Calculated properties

When monoclinic C2H5F6N2As (space group P21/c) is calculated with rVV10 (remark: without LO-TO splitting), the ω_max(Γ) is 3310 cm⁻¹. When tetragonal BiCeORu (space group P4/nmm) is calculated with MACE-MPA-0 (machine-learned potential) (remark: without LO-TO splitting), the ω_max(Γ) is 319 cm⁻¹. We ran PET-MAD-S 1.6 (machine-learned potential) on Pb2ZrTiN4 (space group P4mm) (remark: without LO-TO splitting) and found that its ω_max(Γ) is 667 cm⁻¹. When rhombohedral Pt6Ta7 (space group R-3m) is calculated with GGA-PBEsol (remark: without LO-TO splitting), the ω_max(Γ) is 282 cm⁻¹. We ran PET-MAD-S 1.6+D3(BJ) (machine-learned potential) on orthorhombic Cl2F3ISi (space group Cmce) (remark: without LO-TO splitting) and found that its ω_max(Γ) is 1015 cm⁻¹. We ran MACE-MPA-0 (machine-learned potential) on tetragonal AgLa3N3 (space group P4/mmm) (remark: without LO-TO splitting) and found that its ω_max(Γ) is 423 cm⁻¹. When tetragonal FeNi3Rh3 (space group I4mm) is calculated with r²SCAN (remark: doubtful; without LO-TO splitting), the ω_max(Γ) is 271 cm⁻¹. When orthorhombic AuCu3Sr4 (space group Pmm2) is calculated with PET-OMat-S (machine-learned potential) (remark: without LO-TO splitting), the ω_max(Γ) is 144 cm⁻¹. We ran SevenNet-0 (machine-learned potential) on tetragonal Li4S4Zr (space group I-42m) (remark: without LO-TO splitting) and found that its ω_max(Γ) is 435 cm⁻¹. When hexagonal Ba2NiPtSb2 (space group P-6m2) is calculated with MACE-MPA-0 (machine-learned potential) (remark: without LO-TO splitting), the ω_max(Γ) is 167 cm⁻¹. We ran GGA-PBEsol on NbRu2Fe (space group P4/mmm) (remark: without LO-TO splitting) and found that its ω_max(Γ) is 244 cm⁻¹. When HfNb2Ta6C6 (space group Immm) is calculated with PET-MAD-S 1.6 (machine-learned potential) (remark: without LO-TO splitting), the ω_max(Γ) is 666 cm⁻¹. When Ca3MgZn2N2Sb2 (space group Pm) is calculated with PET-OMat-S (machine-learned potential) (remark: without LO-TO splitting), the ω_max(Γ) is 577 cm⁻¹. We ran PET-OMat-S (machine-learned potential) on tetragonal Ag2FeNi (space group P4mm) (remark: without LO-TO splitting) and found that its ω_max(Γ) is 232 cm⁻¹. We ran PET-OMat-S (machine-learned potential) on rhombohedral GePb4Se3Te2 (space group R-3m) (remark: without LO-TO splitting) and found that its ω_max(Γ) is 154 cm⁻¹. We ran MACE-MPA-0 (machine-learned potential) on tetragonal La2Nb2O9Pb (space group I4/mmm) (remark: without LO-TO splitting) and found that its ω_max(Γ) is 790 cm⁻¹. We ran PET-OMAD-S (machine-learned potential) on beta-brass (CuZn) (space group Pm-3m) (-0.75% biaxial strain in the (111) plane) (remark: without LO-TO splitting) and found that its ω_max(Γ) is 214 cm⁻¹. When monoclinic CaO6Pt2Sr (space group C2/m) is calculated with GGA-PBEsol (remark: without LO-TO splitting), the ω_max(Γ) is 658 cm⁻¹. In the lab, Ba2O6WZn (Fm-3m) shows a highest zone-centre phonon of 822 cm⁻¹ (powder, Raman). We ran GGA-PBEsol on cubic double perovskite Ba2O6WZn (remark: without LO-TO splitting) and found that its ω_max(Γ) is 810 cm⁻¹. When tetragonal CdHg4Se5 (space group I-4) is calculated with GGA-PBEsol (remark: without LO-TO splitting), the ω_max(Γ) is 184 cm⁻¹. We ran GGA-PBEsol on monoclinic AsCsH (space group C2/m) (remark: without LO-TO splitting) and found that its ω_max(Γ) is 1945 cm⁻¹. We ran SevenNet-l3i5 (machine-learned potential) on rhombohedral Al4Pt3 (space group R-3m) (remark: without LO-TO splitting) and found that its ω_max(Γ) is 331 cm⁻¹. We ran PET-OMat-S (machine-learned potential) on monoclinic CoCrFe6Ni6Pt2 (space group Cm) (remark: without LO-TO splitting) and found that its ω_max(Γ) is 269 cm⁻¹. We ran PET-OMat-S (machine-learned potential) on rhombohedral Al2Hf2N5Nb (space group R-3m) (remark: without LO-TO splitting) and found that its ω_max(Γ) is 693 cm⁻¹. We ran GGA-PBEsol on orthorhombic Fe3Mn13 (space group Amm2) (remark: doubtful; without LO-TO splitting) and found that its ω_max(Γ) is 301 cm⁻¹. When tetragonal B2Fe3 (space group P4/mbm) is calculated with PET-OMat-S (machine-learned potential) (remark: without LO-TO splitting), the ω_max(Γ) is 671 cm⁻¹. When Sb6WO12 (space group R-3) is calculated with PET-OMat-S (machine-learned potential) (remark: without LO-TO splitting), the ω_max(Γ) is 805 cm⁻¹. When monoclinic Ba2Nb3O8 (space group C2/m) is calculated with PET-OMat-S (machine-learned potential) (remark: without LO-TO splitting), the ω_max(Γ) is 591 cm⁻¹. When CoCu4Ti7 (space group Cmm2) is calculated with EAM (force field) (remark: without LO-TO splitting), the ω_max(Γ) is 343 cm⁻¹. We ran SevenNet-0 (machine-learned potential) on orthorhombic AlGaHf2Hg2Ti2 (space group Pmm2) (remark: without LO-TO splitting) and found that its ω_max(Γ) is 294 cm⁻¹. We ran PET-OMat-S (machine-learned potential) on rhombohedral Ni4Ti (space group R-3m) (remark: without LO-TO splitting) and found that its ω_max(Γ) is 287 cm⁻¹. We ran PET-OMat-S (machine-learned potential) on NiRh2Ge3 (space group P-3m1) (remark: without LO-TO splitting) and found that its ω_max(Γ) is 188 cm⁻¹.